First-principles data

| Compound | Space group | Theory | Result | measured |
|---|---|---|---|---|
| AsO2F | P-1 | r²SCAN+D4 | theoretical smallest direct band-gap energy E_g,dir 4.38 eV | - |
| gamma-MgH2 | Pbcn | r2SCAN | theoretical smallest direct band-gap energy E_g,dir 4.43 eV | - |
| yellow-phase rubidium tin iodide | Pnma | HSE06 | theoretical smallest direct band-gap energy E_g,dir 2.68 eV | - |
| Tl2Cu2ZrTe4 | P4_2/mcm | HSE06 | theoretical smallest direct band-gap energy E_g,dir 1.41 eV | - |
| Cs3TlTeS | P-1 | HSE06 | theoretical smallest direct band-gap energy E_g,dir 2.58 eV | - |
| thallium calcium bromide | Pnma | HSEsol | theoretical smallest direct band-gap energy E_g,dir 4.72 eV; theoretical E_g (with SOC) 4.35 eV; crystallographic density D_x 4.94 g/cm^3; energy relative to competing phases 10 meV/atom | - |
| Ca2CrN3 | P-1 | HSE06 | theoretical smallest direct band-gap energy E_g,dir 2.14 eV | - |
| (HClO)(IClO) | P2_1 | HSE06 | theoretical smallest direct band-gap energy E_g,dir 2.24 eV | - |
| CsWOF5 | P1 | HSE06+D3 | theoretical smallest direct band-gap energy E_g,dir 6.16 eV; crystallographic density D_x 4.90 g/cm^3 | - |
| HfSn2O6 | P-31m | r2SCAN | theoretical smallest direct band-gap energy E_g,dir 3.70 eV | - |
| CuCdPS4 | Pna21 | HSE06 | theoretical smallest direct band-gap energy E_g,dir 2.71 eV | - |
| LiGa2S2Br | P3m1 | r2SCAN | theoretical smallest direct band-gap energy E_g,dir 1.56 eV | - |
| CaGa2N2 | P6_3/mmc | HSE06 | theoretical smallest direct band-gap energy E_g,dir 2.42 eV | - |
| NaBi(BO3)2 | R-3c | HSE06 | theoretical smallest direct band-gap energy E_g,dir 3.65 eV | - |
| HgZn(SeCN)4 | I-4 | HSE06 | theoretical smallest direct band-gap energy E_g,dir 3.64 eV | - |
| TiVCl4 | P2/c | r²SCAN+U+rVV10 | theoretical smallest direct band-gap energy E_g,dir 1.98 eV | - |
| K2BaSnTe4 | I-42m | HSE06 | theoretical smallest direct band-gap energy E_g,dir 1.63 eV | - |
| lutetium arsenate | P2/c | HSE06 | theoretical smallest direct band-gap energy E_g,dir 4.53 eV; crystallographic density D_x 7.89 g/cm^3; energy relative to competing phases 195 meV/atom | - |
| Cs2Cu3ZrF12 | R-3m | HSE06 | theoretical smallest direct band-gap energy E_g,dir 4.73 eV; crystallographic density D_x 4.11 g/cm^3 | - |
| boron phosphide | I-43d | HSE06 | theoretical smallest direct band-gap energy E_g,dir 1.07 eV; crystallographic density D_x 3.04 g/cm^3 | BP (F-43m): smallest direct gap 4.25 eV (film, photo- and electroreflectance), density 2.9 g/cm³ |
| CsTl2InF6 | R3 | PBE0 | theoretical smallest direct band-gap energy E_g,dir 6.36 eV; crystallographic density D_x 6.03 g/cm^3; energy relative to competing phases 2 meV/atom | - |
| potassium pyrovanadate | C2/m | r²SCAN+U | theoretical smallest direct band-gap energy E_g,dir 3.96 eV | - |
| K3BP2 | R-3m | HSE06 | theoretical smallest direct band-gap energy E_g,dir 2.82 eV | - |
| In2WO6 | P2_12_12 | HSE06 | theoretical smallest direct band-gap energy E_g,dir 4.14 eV | - |
| Cs5Pb3F15 | P6_3mc | HSE06 | theoretical smallest direct band-gap energy E_g,dir 2.80 eV | - |
| Na2LiBO3 | P2_1/m | HSE06 | theoretical smallest direct band-gap energy E_g,dir 5.50 eV | - |
| Cs3Au3SbAs | P21/m | HSE06 | theoretical smallest direct band-gap energy E_g,dir 1.87 eV | - |
| Ni5MnO6 | P-3m1 | r²SCAN+U | theoretical smallest direct band-gap energy E_g,dir 2.92 eV | - |
| K2CoPdF6 | R-3 | r²SCAN+U | theoretical smallest direct band-gap energy E_g,dir 2.38 eV | - |
| vanadium dioxide(M1) | P2_1/c | r²SCAN+U | theoretical smallest direct band-gap energy E_g,dir 0.73 eV | - |
| SrHgHf2O6 | R32 | HSE06 | theoretical smallest direct band-gap energy E_g,dir 3.23 eV | - |
| KMgAlF6 | Imma | HSE06 | theoretical smallest direct band-gap energy E_g,dir 8.94 eV | - |